DFT (PBEsol) predicts that Hf2ZrTiN4 (P2/m) (-1% biaxial strain in the (100) plane) has a cell parameter a of 5.480 Å, a lattice constant b of 3.120 Å, a lattice constant c of 5.396 Å, a ρ of 10.52 g/cm^3, a mean nearest-neighbour distance of 2.205 Å and a shortest Zr–neighbor distance in the first coordination shell of 2.239 Å.
PBE+U gives Mn₂VCa₄O₁₀ (I4/mmm, No. 139) a cell parameter a of 3.835 Å and a lattice constant c of 26.80 Å.
DFT (r2SCAN) gives ZnCdGe₂O₆ (R3, No. 146) a cell parameter a of 5.062 Å, a lattice constant c of 14.43 Å, a ρ of 6.520 g/cm^3 and a mean nearest-neighbour distance of 1.927 Å.
DFT (PBE) predicts that GeSiO4 (Cmmm) (+0.5% uniaxial strain along [100]) has a cell parameter a of 6.157 Å, a lattice constant b of 6.206 Å, a lattice constant c of 2.796 Å, a ρ of 5.121 g/cm^3, a mean nearest-neighbour distance of 1.826 Å and a shortest O–neighbor distance in the first coordination shell of 1.807 Å.
DFT (PBEsol) gives TiSi4C5 (R3m) (+2% biaxial strain in the (0001) plane) a cell parameter a of 3.176 Å, a lattice constant c of 38.46 Å, a ρ of 3.267 g/cm^3, a mean nearest-neighbour distance of 1.910 Å, a shortest C–neighbor distance in the first coordination shell of 1.884 Å and a maximum distance from C to its first-shell neighbors of 2.055 Å.
DFT (PBEsol) gives Li₂H₆SeSO₁₀ (P1, No. 1) a cell parameter a of 5.361 Å, a lattice constant b of 5.460 Å, a lattice constant c of 7.614 Å, a ρ of 2.451 g/cm^3, a mean nearest-neighbour distance of 1.326 Å and a shortest Se–neighbor distance in the first coordination shell of 1.632 Å.
rev-vdW-DF2 gives PbGeCSe (P3m1, No. 156) a cell parameter a of 3.252 Å, a lattice constant c of 8.748 Å, a ρ of 7.686 g/cm^3 and a mean nearest-neighbour distance of 2.217 Å.
DFT-LDA predicts that SnRu₂PbO₆ (P4/mmm, No. 123) (8 GPa) has a cell parameter a of 3.844 Å, a lattice constant c of 7.647 Å, a ρ of 9.170 g/cm^3 and a mean nearest-neighbour distance of 2.072 Å.
DFT (PBE) gives Cu₁₉Rh₇Mn₂ (P4/mmm, No. 123) a cell parameter a of 3.690 Å and a lattice constant c of 26.23 Å.
DFT (PBE) predicts that Pb₄PtRh (Cmme, No. 67) (+2% strain applied along the [100] axis) has a cell parameter a of 6.017 Å, a lattice constant b of 9.751 Å, a lattice constant c of 9.759 Å, a ρ of 13.07 g/cm^3, a mean nearest-neighbour distance of 2.959 Å and a shortest Pt–neighbor distance in the first coordination shell of 2.991 Å.
Measurements on unstrained SiC (21R, R3m) find a = 3.08, c = 52.89 Å. Measurements on unstrained SiC (moissanite (hexagonal), P63mc) find a density of 3.2 g/cm³. DFT (PBEsol) predicts that 21R-SiC (biaxial ε_∥ = -0.8%, (0001) plane) has a cell parameter a of 3.056 Å, a lattice constant c of 52.98 Å, a ρ of 3.262 g/cm^3, a mean nearest-neighbour distance of 1.875 Å, a shortest C–neighbor distance in the first coordination shell of 1.874 Å and a maximum distance from C to its first-shell neighbors of 1.892 Å.
DFT (r2SCAN) predicts that Ge₂HfSnO₆ (I4mm, No. 107) (6 GPa) has a cell parameter a of 5.622 Å, a lattice constant c of 8.153 Å, a ρ of 6.939 g/cm^3 and a mean nearest-neighbour distance of 2.036 Å.
DFT (PBEsol) predicts that Ta2NbW2C5 (R-3m) (-3% biaxial strain in the (0001) plane) has a cell parameter a of 3.020 Å, a lattice constant c of 39.15 Å, a ρ of 14.21 g/cm^3, a mean nearest-neighbour distance of 2.165 Å, a shortest C–neighbor distance in the first coordination shell of 2.141 Å and a maximum distance from C to its first-shell neighbors of 2.201 Å.
DFT (r2SCAN) gives Cd5HgS3Te3 (P3m1) a cell parameter a of 4.405 Å, a lattice constant c of 21.62 Å, a ρ of 5.675 g/cm^3 and a mean nearest-neighbour distance of 2.645 Å.
DFT (PBE) predicts that Pb₆SSe₅ (P2/m, No. 10) has a cell parameter a of 7.571 Å, a lattice constant b of 4.372 Å, a lattice constant c of 10.71 Å, a ρ of 7.824 g/cm^3, a mean nearest-neighbour distance of 3.074 Å and a conventional-cell β of 90.01 °.
DFT (PBEsol) predicts that Ni₂PtPdCo₂ (P3m1, No. 156) has a cell parameter a of 2.607 Å, a lattice constant c of 12.42 Å, a ρ of 12.20 g/cm^3, a mean nearest-neighbour distance of 2.478 Å, a shortest Pt–neighbor distance in the first coordination shell of 2.607 Å and a maximum distance from Pt to its first-shell neighbors of 2.652 Å.
DFT (PBE) gives NiZrSi₄ (Amm2, No. 38) (4 GPa) a cell parameter a of 3.835 Å, a lattice constant b of 3.515 Å, a lattice constant c of 12.67 Å, a ρ of 5.101 g/cm^3, a mean nearest-neighbour distance of 2.509 Å and a mean distance between the zirconium site and the 10 closest atoms of 2.780 Å.
Measurements on unstrained SrSnO3 (perovskite, Pnma) find a density of 6.434 g/cm³ (from unit-cell volume). DFT (PBE) gives SrSnO3 (Imma) (-1.5% biaxial strain in the (001) plane) a cell parameter a of 5.692 Å, a lattice constant b of 8.016 Å, a lattice constant c of 5.879 Å, a ρ of 6.298 g/cm^3, a mean nearest-neighbour distance of 2.155 Å and a shortest Sn–neighbor distance in the first coordination shell of 2.059 Å.
DFT (PBEsol) gives TlInBi2 (P4/mmm) a cell parameter a of 4.788 Å, a lattice constant c of 5.084 Å, a ρ of 10.50 g/cm^3 and a mean nearest-neighbour distance of 3.386 Å.
Experimentally, unstrained MnS (α, cubic, Fm-3m) has a density of 4 g/cm³ (298 K). DFT (PBEsol) gives MnS (Cmc2₁, No. 36) (+1% strain applied along the [001] axis) a cell parameter a of 3.805 Å, a lattice constant b of 6.380 Å, a lattice constant c of 6.384 Å, a ρ of 3.729 g/cm^3, a mean nearest-neighbour distance of 2.315 Å and a shortest Mn–neighbor distance in the first coordination shell of 2.315 Å.
In experiments on unstrained HgCs2F4 (I4/mmm), a = 4.625 Å (single crystal, single-crystal diffraction). DFT-LDA predicts that HgCs₂F₄ (I4/mmm, No. 139) (biaxial ε_∥ = +3%, (001) plane) has a cell parameter a of 4.673 Å, a lattice constant c of 13.70 Å, a ρ of 6.022 g/cm^3, a mean nearest-neighbour distance of 2.387 Å, a shortest Cs–neighbor distance in the first coordination shell of 2.782 Å and a maximum distance from Cs to its first-shell neighbors of 3.314 Å.
DFT-LDA gives TiVCN (P4/mmm, No. 123) a cell parameter a of 2.946 Å, a lattice constant c of 4.108 Å, a ρ of 5.815 g/cm^3 and a mean nearest-neighbour distance of 2.054 Å.
DFT (r2SCAN) gives AuNaBr₂ (R3̄m, No. 166) a cell parameter a of 4.236 Å, a lattice constant c of 19.42 Å, a ρ of 6.268 g/cm^3, a mean nearest-neighbour distance of 2.915 Å, a shortest Na–neighbor distance in the first coordination shell of 2.970 Å and a maximum distance from Na to its first-shell neighbors of 2.970 Å.
DFT (PBEsol) gives Al₇N₂P₃As₂ (Imm2, No. 44) a cell parameter a of 3.714 Å, a lattice constant b of 3.717 Å, a lattice constant c of 35.50 Å, a ρ of 3.115 g/cm^3 and a mean nearest-neighbour distance of 2.210 Å.